Computed values

| formula | space group | theory | E_f [eV/atom] | experimental value |
|---|---|---|---|---|
| Sn4HgPbS2Te4 | Cm | PET-OMat-S (machine-learned potential) | -0.29 | - |
| monoclinic Al4Se3Po2 | C2/m | LDA | -0.44 | - |
| tetragonal ZrRu4Si3 (zirconium ruthenium silicide) | P4/mmm | r2SCAN | -0.72 | - |
| rhombohedral Na4AgCl5 (sodium silver chloride) | R-3m | LDA | -1.67 | - |
| CaZnSSe | P-4m2 | PBEsol | -1.19 | - |
| orthorhombic Ag-Au compound Ag3Au5 | Amm2 | r²SCAN+SOC | -0.06 | - |
| Sn2Hg2SeTe3 | R3m | r²SCAN+rVV10 | -0.21 | - |
| HgAl2Se4 | P-42m | r2SCAN | -0.81 | - |
| cubic VFeCoGe (vanadium iron cobalt germanide) | F-43m | r²SCAN-L | -0.23 | - |
| orthorhombic Sr-Zn-Hg-Al compound SrZnHgAl2 | Cmcm | BLYP | -0.48 | - |
| orthorhombic AuAlS2 (gold aluminum sulfide) | Pccm | rev-vdW-DF2 | -0.78 | - |
| FeB-type TiSi | Pnma | r²SCAN-L | -0.71 | formation enthalpy = -145 kJ/mol (direct reaction calorimetry) |